{"formula": "La2CdZnBi2O2", "sg": "P-4m2", "xc": "MACE-MPA-0 (machine-learned potential)", "volume [A^3/atom]": 23}
{"formula": "alpha-CF4", "case": "at 1 gigapascals", "xc": "rVV10", "volume [A^3/atom]": 12, "experiment": "CF4 (C2/c) at ambient pressure: volume = 13.28 Å³/atom (diffraction)"}